Computed values

| Formula | Space group | Case | Theory | Remark | Result | measured |
|---|---|---|---|---|---|---|
| alpha-quartz SiO2 | P3221, No. 154 | +3% axial strain in the [0001] direction | PBE | - | electron band mass 0.51 m_e | SiO2 (amorphous): electron mass 0.5 m_e (film, tunnelling effective mass, thermally grown thin oxide, Fowler-Nordheim tunnelling) |
| AgInW2O8 | P2 | - | r²SCAN | doubtful | hole effective mass (harmonic mean over directions) 2.187 m_e | - |
| Nb-Rh-Co-Ag compound NbRhCoAg | Pmmm, No. 47 | +3% biaxial strain parallel to (001), zero out-of-plane strain | revTPSS | - | mean density of states in a window of roughly ±0.2 eV centred on E_F 0.284 states/eV per atom; mean carrier speed at the Fermi energy 3.560 10⁵ m/s | - |
| SbTaCl8 | Cmmm, No. 65 | at 2 gigapascals | PBE+D3(BJ) | - | electron band mass 0.52 m_e | - |
| PbSnP2 (lead tin phosphide) | P3m1, No. 156 | - | PET-OMAD-S+D3(BJ) (machine-learned potential) | doubtful: the cell is unstable against strain in DFT | second-order elastic constant C11 73.37 GPa; second-order elastic constant C12 21.36 GPa; second-order elastic constant C13 9.11 GPa; second-order elastic constant C33 49.04 GPa; second-order elastic constant C44 -13.92 GPa | - |
| Fe2AlB2 | Cmmm | +0.5% biaxial strain in the (100) plane | PBE | - | total magnetic moment per atom 0.53 μ_B/atom | unstrained Fe2AlB2 (orthorhombic Fe2AlB2 type, Cmmm): saturation moment per atom 0.5 μB (powder, SQUID magnetometry) |
| Cu-Fe-Co-Ni compound CuFe2Co2Ni7 | P-4m2, No. 115 | +3.38% [110]/[001] shear strain | PBE | - | mean density of states in a window of roughly ±0.4 eV centred on E_F 0.961 states/eV per atom; spin polarization near the Fermi level -55.25 %; maximum atom-resolved spin moment 2.640 μB | - |
| MgCd2SnO4 (magnesium cadmium tin oxide) | Amm2, No. 38 | -2% axial strain in the [010] direction | LAK | - | electron band mass 0.36 m_e | - |
| TaMoS2Se2 | P-6m2, No. 187 | (0001) plane strained biaxially by +3% | r²SCAN+rVV10 | doubtful: the average over energy may be far from the value at the Fermi level itself, and can even change the other way | mean density of states in a window of roughly ±0.2 eV centred on E_F 0.408 states/eV per atom | - |
| As2Se5 | Fdd2, No. 43 | - | rev-vdW-DF2 | doubtful: it relaxed to a cell whose proportions differ from the given one's by over 8% | hole effective mass (harmonic mean over directions) 0.879 m_e; polycrystalline shear modulus in the Voigt-Reuss-Hill approximation 3.00 GPa; Hill-averaged Young's modulus 8.01 GPa; Poisson's ratio (Voigt–Reuss–Hill average) 0.334; aggregate compressional wave velocity V_P 1.669 km/s | - |
| Mn-Hg-Cd compound Mn2HgCd | Fm-3m, No. 225 | - | revTPSS | doubtful: it includes the strain energy of another functional's geometry | ΔH_f 0.21 eV atom⁻¹ | - |
| PdAgSn8 | C222 | - | MACE-MPA-0 (machine-learned potential) | - | ΔH_f -0.11 eV atom⁻¹ | - |